DFT results

At the PBEsol level, B2 MgLi [Pm-3m] shows a mean density of states in a window of roughly ±0.2 eV centred on EF of 0.412 states/eV per atom and an average electron speed at the Fermi level of 8.959 10⁵ m/s.

According to optB88-vdW, TiS2 [P-3m1] (constrained to the ZrS2 lattice) (remark: without LO-TO splitting) has a top zone-centre optical mode of 287 cm^-1.

At the r²SCAN level, TiWO5 [Pm] shows a hole effective mass (harmonic mean over directions) of 1.946 mₑ.

At the MACE-MPA-0+D3(BJ) (machine-learned potential) level, Sc4Al3N7 [R-3m] ((0001) biaxial strain, ε = -1%) shows an energy difference ΔE with respect to the unstrained lattice of 3.463 meV atom⁻¹ and a mean in-plane stress (negative in compression) of -5.667 GPa.

At the MACE-MPA-0 (machine-learned potential) level, Ni3Cu3Sn2 [Pm] (-0.75% strain applied along the [001] axis) shows a mean atomic volume of 13.5 A^3/atom.

At the r²SCAN level, AgPO3 [R3m] shows a calculated Eg^dir of 2.020 eV.

According to PET-MAD-S 1.6 (machine-learned potential), TaHf2C3 [Immm] has a min. optical phonon freq. at Γ (imag. as negative) of 110.2 cm^-1.

At the RPBE level, NbWMo2Te8 [P-6m2] shows a mean density of states in a window of roughly ±0.4 eV centred on EF of 0.275 states/eV per atom.

According to PET-OMAD-S (machine-learned potential), YSc2N3 [Immm] (P = 2 GPa) has a min. optical phonon freq. at Γ (imag. as negative) of 193.7 cm^-1.

According to SevenNet-l3i5 (machine-learned potential), SnGe2O6 [C2] (remark: without LO-TO splitting) has a top zone-centre optical mode of 839 cm^-1.

According to PBE, ZrNbCN [P4mm] ((001) biaxial strain, ε = -3%) has a calculated VBM–CBM gap of 0.00 eV.

According to PBEsol, TaTi2Co8Ni [Pmm2] has a magnetic moment per atom of 0.51 μB per atom.

At the PBEsol level, CuCoNi [I4mm] (remark: doubtful) shows a magnetic moment per atom of 0.72 μB per atom.

According to r2SCAN+rVV10, MnPS3 [C2/m] (+2.25% uniaxial strain along [010], other dimensions held) has a mean nearest-neighbour (NN) spacing of 2.143 Å, a distance from sulfur to the closest atom in its first coordination shell of 2.027 Å and a d_max from S to its first coordination shell of 2.032 Å.

According to r²SCAN, a 2D form of WMoTe4 has a calculated VBM–CBM gap of 1.16 eV.

According to PBEsol, TiVSi4 [F222] has a calculated VBM–CBM gap of 0.00 eV.

According to PBEsol, nitratine (NaNO3) [R-3c] has a mass per unit volume of 2.274 g/cm^3, a mean nearest-neighbour (NN) spacing of 1.488 Å, a length of lattice vector a of 5.114 Å, a unit cell dimension c of 16.44 Å and a mean distance between the sodium site and the 6 closest atoms of 2.395 Å. Experimentally, it has a density of 2.257 g/cm³ (trigonal) and a = 5.075, c = 17.07 Å (diffraction).

According to PBE, CsCdBr3 [P63/mmc] (+1% uniaxial strain along [11-20]) has a min. optical phonon freq. at Γ (imag. as negative) of 13.77 cm^-1, an ε∞ (isotropic average) of 3.252 and a mean long-wavelength refractive index of 1.803. When unstrained CsCdBr3 (P63/mmc) is measured, the refractive index is 1.76 (at 1000 nm, quoted in a review table).

At the vdW-DF-cx level, B2 FeAl shows a mean atomic volume of 11.6 A^3/atom. When it is measured, the volume is 12.32 Å³/atom (diffraction).

According to PBE, TaWMo2Se8 [Cm] (+2.25% strain applied along the [001] axis) (remark: doubtful) has a mean density of states in a window of roughly ±0.4 eV centred on EF of 0.263 states/eV per atom.

At the PBEsol level, CoMn [Pmmn] shows a mass per unit volume of 9.382 g/cm^3, a mean nearest-neighbour (NN) spacing of 2.401 Å, a length of lattice vector a of 2.401 Å, a cell parameter along the b axis of 3.451 Å, a unit cell dimension c of 4.865 Å and a mean distance between the manganese site and the 8 closest atoms of 2.411 Å.

At the PBEsol level, InGaNAs [Pmm2] ((100) biaxial strain, ε = -2%) shows a mean density of states in a window of roughly ±0.2 eV centred on EF of 0.186 states/eV per atom, an average electron speed at the Fermi level of 3.946 10⁵ m/s and a mean in-plane stress (negative in compression) of -2.768 GPa.

At the PW91 level, Ni2Cu [Fm-3m] (P = 20 GPa) shows a mean atomic volume of 11.9 A^3/atom.

According to PET-OMAD-S+D3(BJ) (machine-learned potential), WMoS3Te [P3m1] ((0001) biaxial strain, ε = -3%) has a mean atomic volume of 17.1 A^3/atom.